Computed values

| compound | space group | system | theory | remark | result | observed |
|---|---|---|---|---|---|---|
| thortveitite-type Mn<sub>2</sub>P<sub>2</sub>O<sub>7</sub> | - | - | PBE+U | - | lattice constant a 6.714 Å; lattice constant b 8.696 Å; lattice constant c 4.608 Å; β of the conventional cell 102.7 ° | a = 6.62, b = 8.578, c = 4.538 Å (powder, 296 K, X-ray diffraction, on the paper's own axes) |
| PtPdSe<sub>4</sub> | P2<sub>1</sub>/c, No. 14 | -1% isotropic strain within the (001) plane | rev-vdW-DF2 | - | lattice constant a 5.864 Å; lattice constant b 7.713 Å; lattice constant c 5.813 Å; density 7.799 g/cm³; mean distance to the nearest neighbour 2.442 Å; shortest distance from Se to its first shell of neighbours 2.435 Å | - |
| ordered InP<sub>0.25</sub>As<sub>0.25</sub>Sb<sub>0.5</sub> | R3m, No. 160 | -0.5% isotropic strain within the (0001) plane | PBE | - | lattice constant a 4.471 Å; lattice constant c 44.29 Å; density 5.255 g/cm³; mean distance to the nearest neighbour 2.690 Å; shortest distance from P to its first shell of neighbours 2.583 Å; longest distance from P to its first shell of neighbours 2.687 Å | - |
| ordered CsBa<sub>1.5</sub>Sr<sub>1.5</sub> | R3m, No. 160 | uniaxial [0001] strain of +1% | PBE | - | lattice constant a 7.229 Å; lattice constant c 35.84 Å; density 2.889 g/cm³; mean distance to the nearest neighbour 4.420 Å; shortest distance from Cs to its first shell of neighbours 4.419 Å; longest distance from Cs to its first shell of neighbours 4.519 Å | - |
| ordered Sn<sub>0.2</sub>Si<sub>0.3</sub>Ge<sub>0.5</sub> | I-4m2, No. 119 | uniaxial [110] strain of -1.6% | PBEsol | - | lattice constant a 4.048 Å; lattice constant c 28.98 Å; density 4.790 g/cm³; mean distance to the nearest neighbour 2.457 Å; shortest distance from Sn to its first shell of neighbours 2.592 Å; longest distance from Sn to its first shell of neighbours 2.592 Å | - |
| Fe<sub>2</sub>RuPd<sub>2</sub>Ni<sub>3</sub> | Pmm2, No. 25 | +0.75% isotropic strain within the (010) plane | PBE | - | lattice constant a 3.756 Å; lattice constant b 3.776 Å; lattice constant c 7.257 Å; density 9.707 g/cm³; mean distance to the nearest neighbour 2.553 Å; shortest distance from Ni to its first shell of neighbours 2.495 Å | - |
| ordered Sc<sub>0.5</sub>In<sub>0.5</sub>N | R-3m, No. 166 | +0.8% isotropic strain within the (0001) plane | PBEsol | - | lattice constant a 3.274 Å; lattice constant c 15.48 Å; density 6.508 g/cm³; mean distance to the nearest neighbour 2.270 Å; shortest distance from In to its first shell of neighbours 2.328 Å; longest distance from In to its first shell of neighbours 2.328 Å | - |
| orthorhombic K2CoAlF7 | Imma, no. 74 | - | PBE+U | - | lattice constant a 7.521 Å; lattice constant b 10.51 Å; lattice constant c 7.919 Å | - |
| Nb<sub>3</sub>V<sub>2</sub>N<sub>5</sub> | I4/mmm, No. 139 | -1% isotropic strain within the (001) plane | PBEsol | - | lattice constant a 2.997 Å; lattice constant c 21.51 Å; density 7.748 g/cm³; mean distance to the nearest neighbour 2.096 Å; shortest distance from Nb to its first shell of neighbours 2.119 Å; longest distance from Nb to its first shell of neighbours 2.265 Å | - |
| MoSeS | P-6m2, No. 187 | +1.5% isotropic strain within the (0001) plane | PBE+D3(BJ) | - | lattice constant a 3.259 Å; lattice constant c 24.69 Å; density 6.053 g/cm³; mean distance to the nearest neighbour 2.465 Å; shortest distance from Se to its first shell of neighbours 2.524 Å; longest distance from Se to its first shell of neighbours 2.532 Å | - |
| ZrTiSi4 | Amm2 | +2% biaxial strain in the (001) plane | PBEsol | - | lattice constant a 3.680 Å; lattice constant b 3.666 Å; lattice constant c 13.81 Å; density 4.483 g/cm³; mean distance to the nearest neighbour 2.567 Å; shortest distance from Si to its first shell of neighbours 2.429 Å | - |
| GaSb | P4/mmm, No. 123 | - | r2SCAN | - | lattice constant a 2.982 Å; lattice constant c 11.39 Å; density 6.277 g/cm³; mean distance to the nearest neighbour 2.670 Å | GaSb (zincblende, F-43m): density = 5610 kg/m³ (298 K) |
| ordered Ta<sub>0.5</sub>Nb<sub>0.5</sub>SSe | - | 2D form, uniaxial strain of -2% parallel to the shortest primitive vector | PBEsol | - | lattice constant a 3.311 Å; lattice constant b 5.865 Å; mean distance to the nearest neighbour 2.494 Å; height between the outermost atoms 3.423 Å; shortest distance from Ta to its first shell of neighbours 2.452 Å; longest distance from Ta to its first shell of neighbours 2.577 Å | - |
| HfTe2 | P-3m1 | +1.2% biaxial strain in the (0001) plane | PBE+D3(BJ) | - | lattice constant a 3.930 Å; lattice constant c 6.525 Å; density 8.252 g/cm³; mean distance to the nearest neighbour 2.878 Å; shortest distance from Hf to its first shell of neighbours 2.878 Å; longest distance from Hf to its first shell of neighbours 2.878 Å | unstrained HfTe2 (octahedral, P-3m1): a = 3.949, c = 6.651 Å (metal-rich sample) |
| ordered PdNiGe<sub>0.5</sub>Si<sub>1.5</sub> | Pm, No. 6 | +1% isotropic strain within the (001) plane | PBEsol | - | lattice constant a 5.458 Å; lattice constant b 3.462 Å; lattice constant c 5.814 Å; density 7.364 g/cm³; mean distance to the nearest neighbour 2.354 Å; shortest distance from Ni to its first shell of neighbours 2.356 Å | - |
| LiGaO2 | P4/mmm | - | PBE | - | lattice constant a 3.000 Å; lattice constant c 3.848 Å; density 5.210 g/cm³; mean distance to the nearest neighbour 1.924 Å | LiGaO2 (orthorhombic, class 2mm, Pna21): density = 4.19 g/cm³ |
| buetschliite (K<sub>2</sub>CaC<sub>2</sub>O<sub>6</sub>) | - | -2% isotropic strain within the (10-10) plane | PBEsol | - | lattice constant a 5.401 Å; lattice constant c 17.64 Å; density 2.710 g/cm³; mean distance to the nearest neighbour 1.652 Å; shortest distance from K to its first shell of neighbours 2.764 Å; longest distance from K to its first shell of neighbours 2.982 Å | unstrained K2CaC2O6 (buetschliite, R-3m): density = 2.61 g/cm³; unstrained K2CaC2O6 (bütschliite, R-3m): a = 5.38, c = 18.12 Å |
| LiBiI<sub>4</sub> | Imma, No. 74 | -0.5% isotropic strain within the (001) plane | r2SCAN | - | lattice constant a 8.588 Å; lattice constant b 8.802 Å; lattice constant c 12.38 Å; density 5.137 g/cm³; mean distance to the nearest neighbour 3.040 Å; shortest distance from Bi to its first shell of neighbours 3.065 Å | - |
| Ba<sub>2</sub>SrTi<sub>3</sub>O<sub>9</sub> | P4/mmm, No. 123 | - | r2SCAN | - | lattice constant a 3.970 Å; lattice constant c 11.91 Å; density 5.750 g/cm³; mean distance to the nearest neighbour 2.139 Å | - |
| AlVGe2 | R3m | at 5 GPa | PBEsol | - | lattice constant a 3.925 Å; lattice constant c 15.34 Å; density 5.435 g/cm³; mean distance to the nearest neighbour 2.462 Å; shortest distance from V to its first shell of neighbours 2.473 Å; longest distance from V to its first shell of neighbours 2.691 Å | - |
| ZrNiCu | P-62m | - | PBE | - | lattice constant a 6.763 Å; lattice constant c 3.437 Å; density 7.811 g/cm³; mean distance to the nearest neighbour 2.549 Å; shortest distance from Zr to its first shell of neighbours 2.688 Å; longest distance from Zr to its first shell of neighbours 2.929 Å | - |
| hcp Cd | P6<sub>3</sub>/mmc, No. 194 | - | PBEsol | - | lattice constant a 2.965 Å; lattice constant c 5.491 Å; density 8.928 g/cm³; mean distance to the nearest neighbour 2.965 Å | a = 2.979, c = 5.617 Å (293 K), density = 8.65 g/cm³ (hexagonal, 298 K) |
| 27R-SiC | - | uniaxial [1-100] strain of +2% | PBEsol | - | lattice constant a 3.123 Å; lattice constant c 67.92 Å; density 3.171 g/cm³; mean distance to the nearest neighbour 1.892 Å; shortest distance from C to its first shell of neighbours 1.891 Å; longest distance from C to its first shell of neighbours 1.909 Å | unstrained SiC (27R, R3m): a = 3.073, c = 67.86 Å, density = 3.21 g/cm³ |
| NaLiCl2 | P4/mmm | -1.5% biaxial strain in the (001) plane | PBE | - | lattice constant a 3.805 Å; lattice constant c 5.509 Å; density 2.099 g/cm³; mean distance to the nearest neighbour 2.691 Å; shortest distance from Li to its first shell of neighbours 2.691 Å; longest distance from Li to its first shell of neighbours 2.755 Å | - |
| ordered In<sub>0.5</sub>Ga<sub>0.5</sub>S | P3m1, No. 156 | - | r2SCAN+D3(BJ) | - | lattice constant a 3.712 Å; lattice constant c 15.94 Å; density 4.340 g/cm³; mean distance to the nearest neighbour 2.428 Å | - |
| Ta<sub>2</sub>NbC<sub>3</sub> | P-6m2, No. 187 | uniaxial [0001] strain of -3% | r2SCAN | doubtful: the k-mesh, or the interpolation on it, may be too coarse | lattice constant a 3.735 Å; lattice constant c 12.81 Å; mean distance to the nearest neighbour 2.133 Å; shortest distance from C to its first shell of neighbours 2.129 Å; longest distance from C to its first shell of neighbours 2.157 Å | - |
| CaGa<sub>4</sub>O<sub>7</sub> | C2/c, No. 15 | uniaxial [001] strain of -3% | PBE | - | lattice constant a 13.35 Å; lattice constant b 9.320 Å; lattice constant c 5.517 Å; density 4.293 g/cm³; mean distance to the nearest neighbour 1.886 Å; shortest distance from Ga to its first shell of neighbours 1.824 Å | - |
| TiSi3C4 | P-4m2 | - | PBEsol | - | lattice constant a 3.126 Å; lattice constant c 8.978 Å; density 3.409 g/cm³; mean distance to the nearest neighbour 1.906 Å; shortest distance from Ti to its first shell of neighbours 2.010 Å; longest distance from Ti to its first shell of neighbours 2.010 Å | - |
| PtPdSi<sub>2</sub> | Pmc2<sub>1</sub>, No. 26 | - | PBE | - | lattice constant a 3.552 Å; lattice constant b 6.080 Å; lattice constant c 5.637 Å; density 9.757 g/cm³; mean distance to the nearest neighbour 2.447 Å; shortest distance from Si to its first shell of neighbours 2.428 Å | - |
| W3Ag | Cmmm | at 4.5 GPa | r2SCAN | - | lattice constant a 3.180 Å; lattice constant b 4.396 Å; lattice constant c 9.127 Å; density 17.17 g/cm³; mean distance to the nearest neighbour 2.712 Å | - |
| TaNb<sub>2</sub>VO<sub>10</sub> | Pm, No. 6 | - | r2SCAN | - | lattice constant a 3.950 Å; lattice constant b 3.771 Å; lattice constant c 12.67 Å; density 5.083 g/cm³; mean distance to the nearest neighbour 1.824 Å; β of the conventional cell 90.04 ° | - |
| ordered KTa<sub>0.5</sub>Nb<sub>0.5</sub>O<sub>3</sub> | Amm2, No. 38 | - | PBEsol | - | lattice constant a 3.973 Å; lattice constant b 7.947 Å; lattice constant c 8.028 Å; density 5.870 g/cm³; mean distance to the nearest neighbour 2.110 Å; shortest distance from Nb to another atom 1.899 Å | - |